Computed values

GGA-PBEsol run on MgHfTiO5 in Amm2, #38, -1.2% uniaxial strain along [001] finished: cell volume per atom = 12.2 Å^3/atom
GGA-PBEsol run on cubic BaMoO3, +3% biaxial strain in the (110) plane, other dimensions held (remark: without LO-TO splitting) finished: highest Γ-point phonon frequency = 492 cm-1
GLLB-SC run on GaAl2N3 in P3m1, -3% biaxial strain in the (0001) plane finished: theoretical E_gap = 4.48 eV; vs measured: GaAl2N3 (alloy, P63mc): band gap = 4.87 eV (film, optical transmittance and reflectance)
HSE run on tin disulfide in Fd-3m, #227 finished: theoretical minimum direct energy gap = 2.071 eV; vs measured: SnS2 (CdI2 type (C6), P-3m1): smallest direct gap = 2.88 eV (direct transition, optical absorption)
LDA run on Sr2LaNbO6 in Pmm2, #25 (remark: doubtful) finished: harmonic mean of the directional hole effective masses = 2.724 mₑ
GGA-PBEsol run on LaLi2InO4 in C2/m, #12, at 10 GPa finished: theoretical minimum direct energy gap = 2.961 eV
PBE+D3(BJ) run on W2V2S5Te3 in Cm, #8, +2.4% biaxial strain in the (100) plane finished: cell volume per atom = 19.9 Å^3/atom
PBEsol+D3 run on MgAg6Cl8 in Fm-3m (remark: doubtful: it includes the strain energy of another functional's geometry) finished: ΔH_f = -0.87 eV atom⁻¹
GGA-PBEsol run on BaFe2P2I2 in Immm, spins alternating (001) planes finished: cell volume per atom = 25.8 Å^3/atom
GGA-PBE run on orthorhombic tridymite (silica) in C2221, #20, -1% uniaxial strain along [001] finished: a-axis lattice constant = 5.030 Å, lattice parameter b = 8.932 Å, unit-cell edge length c = 8.313 Å, mass density = 2.137 g cm⁻³, mean nearest-neighbour (NN) spacing = 1.618 Å, min. Si–1NN distance = 1.613 Å; vs measured: SiO2 (C2221): a = 5.034, b = 8.755, c = 8.212 Å (diffraction, on the paper's own axes); unstrained SiO2 (α-tridymite, C2221): density = 2.26 g/cm³ (natural mineral)
GGA-PBEsol run on YIn4N5 in C2/m, #12 finished: bulk modulus B_0 = 173 GPa
GGA-PBE run on Cd4HgS2Te3 in Cm, #8, +2% biaxial strain in the (100) plane, other dimensions held finished: mean nearest-neighbour (NN) spacing = 2.691 Å, min. Hg–1NN distance = 2.723 Å, longest Hg–X distance (X = first-shell neighbor) = 2.907 Å
GGA-PBE run on ScVNi2 in P4/mmm, #123 finished: electronic density of states near the Fermi level (within about 0.2 eV) = 1.257 states/eV per atom, average band velocity magnitude at E_F = 2.364 10⁵ m/s
PBE+U run on Cu2Co3MoO8 in R-3m, #166 finished: magnetization M = 0.50 Bohr magnetons per atom
GGA-PBE run on VNb in P21/m, #11 finished: electronic density of states near the Fermi level (within about 0.2 eV) = 1.641 states/eV per atom, average band velocity magnitude at E_F = 3.055 10⁵ m/s
r²SCAN run on HfZr4S5Se5 in P3m1 finished: theoretical E_gap = 0.42 eV
GGA-PBE run on Ti2HgC2 in P4mm, #99, -1.5% uniaxial strain along [110] finished: electronic density of states near the Fermi level (within about 0.2 eV) = 0.270 states/eV per atom, E_strained − E_unstrained = 2.668 meV/atom, stress along the uniaxial loading direction (positive for tension) = -3.371 GPa
r²SCAN+rVV10 run on FeNbAs2Cl2 in P-6m2, +2% biaxial strain in the (0001) plane finished: electronic density of states near the Fermi level (within about 0.2 eV) = 0.614 states/eV per atom, spin polarization near E_F = -22.72 %, maximum spin magnetic moment on a single atom = 2.206 Bohr magnetons
PBE+D3(BJ) run on WReSnSe6 in Cm, #8, +1% biaxial strain in the (001) plane finished: a-axis lattice constant = 12.12 Å, lattice parameter b = 3.210 Å, unit-cell edge length c = 10.48 Å, mass density = 8.175 g cm⁻³, mean nearest-neighbour (NN) spacing = 2.582 Å, min. W–1NN distance = 2.540 Å
GGA-PBEsol run on T2-Mo5B2Si, +1.2% biaxial strain in the (001) plane finished: cell volume per atom = 12.5 Å^3/atom; vs measured: unstrained Mo5B2Si (I4/mcm): volume = 12.46 Å³/atom (diffraction)
PET-OMat-S (machine-learned potential) run on HfWO5 in Pmn21 (remark: without LO-TO splitting) finished: highest Γ-point phonon frequency = 921 cm-1
GGA-PBEsol run on Zn3S2Se in P3m1, #156, +2.4% biaxial strain in the (0001) plane (remark: without LO-TO splitting) finished: highest Γ-point phonon frequency = 326 cm-1
rSCAN run on InGaAl4N6 in Cm, #8 (remark: doubtful: it includes the strain energy of another functional's geometry) finished: ΔH_f = -1.16 eV atom⁻¹
HSE run on ScAsSe2Te, sheet (remark: doubtful) finished: valence band maximum below the vacuum level = 4.81 eV